Computed values

Formula; Space group; Case; Theory; Remark; Result; measured
Ba₂AgZn₃In₄; P-4m2, #115; neutral point defect Ba_In (site 2 of 3), 30-atom cell; r2SCAN meta-GGA; -; DOS within ~0.4 eV of E_F 0.513 states/eV per atom; -
BeZn₂STe₂(10-10) surface; P6₃mc, #186; 3.5 Å film; HSE12+SOC; -; calculated lowest direct band-gap energy E_dir 3.235 eV; -
cubic barium fluoride; Fm-3m, #225; point defect Lu_Ba, 1 in 8; WC; doubtful; "total magnetic moment per cell 0.111 μ_B; largest single-site spin moment (m_max) 0.009 μ_B"; -
MnGaGe; P4/nmm, #129; point defect In_Ge, 1 in 8; BEEF-vdW; doubtful: it includes the strain energy of another functional's geometry; substitutional energy 0.78 eV; -
RhAu₃Cu₄(100) surface; C2/m, #12; 8.0 Å film; DFT (PBEsol); -; work function φ 4.97 eV; -
Sr₄S₃(10-11) surface; R-3m, #166; 10.9 Å film; DFT-LDA; -; calculated VBM–CBM gap 0.00 eV; -
LaYBi; P4/nmm; (100) surface, 9.2 Å film; HISS; -; calculated VBM–CBM gap 0.00 eV; -
NaH₃O₂; Pbca, #61; -; HSE06+D3; -; "unit-cell parameter a 6.122 Å; cell parameter along the b axis 11.30 Å; unit-cell edge length c 6.055 Å; mass per unit volume 1.839 g cm⁻³; average nearest-neighbor distance 1.206 Å; mean interlayer distance 5.652 Å"; a = 6.213 Å (298.15 K, diffraction, on the paper's own axes), density = 1710 kg/m³, or 1.71 g/cm³
Ca₂Sc₂Sb₂P(100) surface; I4/mmm, #139; 9.7 Å film; DFT (PBEsol); -; γ_surf 0.67 J m-2; -
TiMo3S2Te6; P3m1; Se substituting for Te (site 1 of 6), 1 in 24; MACE-MPA-0 (machine-learned potential); doubtful: it includes the strain energy of another functional's geometry; substitutional energy -0.86 eV; -
Ga₃NPSb(010) surface; Cm, #8; 3.7 Å film; HISS; -; calculated lowest direct band-gap energy E_dir 2.935 eV; -
Cd₃STe₂; Imm2, #44; -; HSE06 hybrid DFT; -; "calculated largest spacing between adjacent energy levels near the Fermi level 1.373 eV; calculated gap between the highest occupied and lowest unoccupied levels 1.373 eV"; -
ScAg₃Zn₂(10-10) surface; P6₃/mmc, #194; 11.6 Å film; r2SCAN meta-GGA; -; "average nearest-neighbor distance 2.661 Å; distance between the top and bottom atomic planes of the slab 10.70 Å; minimum nearest-neighbour distance 2.529 Å"; -
In₄Al₄As₃Sb₅; Cm, #8; neutral point defect V_Al (next to 2 As and 2 Sb), 32-atom cell, from the pure elements; PET-OMat-S (machine-learned potential); -; defect formation enthalpy ΔH_f 2.49 eV; -
Y₃PtAuAgIn₃; P3, #143; neutral point defect Hᵢ, 27-atom cell, from the pure elements; r2SCAN meta-GGA; -; defect formation enthalpy ΔH_f -0.38 eV; -
HfTi2MoN4; P-3m1; -; DFT (PBEsol); -; mean atomic volume 10.2 Å3/atom; -
LiNbO3-type magnesium titanate; R3c, #161; point defect Ge_Mg, 1 in 8; DFT (PBEsol); doubtful; calculated largest spacing between adjacent energy levels near the Fermi level 1.903 eV; undoped MgTiO3 (R-3): band gap = 3.7 eV (298 K)
EuPtGe; P2₁3, #198; point defect La_Eu, 1 in 8; r2SCAN meta-GGA; -; "DOS within ~0.4 eV of E_F 1.827 states/eV per atom; spin polarization near E_F 85.59 %; total magnetic moment per cell 48.95 μ_B; largest single-site spin moment (m_max) 6.877 μ_B"; -
Sc₆Co₃AsP₂; C2, #5; -; r2SCAN+rVV10; -; formation energy per atom -0.92 eV atom⁻¹; -
In2Se; Cmcm; (001) surface, 15.0 Å film; DFT-LDA; -; DOS within ~0.2 eV of E_F 0.217 states/eV per atom; -
Zr₂VTe₄; C2/m, #12; -; r2SCAN meta-GGA; -; "unit-cell parameter a 14.99 Å; cell parameter along the b axis 3.979 Å; unit-cell edge length c 7.042 Å; mass per unit volume 6.614 g cm⁻³; average nearest-neighbor distance 2.826 Å; angle between the a and c axes of the conventional cell 117.2 deg"; -
Li₂PdBr₆; P-31m, #162; freestanding sheet, 3 layers; vdW-DF2; -; VBM depth below vacuum 7.29 eV; -
Ba₂MgZn₃Si₄; P-4m2, #115; -; HSE06 hybrid DFT; -; bulk modulus 60 GPa; -
BaMg2Zn2Ge2; R-3m; (11-20) surface, 8.9 Å film; r2SCAN meta-GGA; doubtful; DOS within ~0.2 eV of E_F 0.360 states/eV per atom; -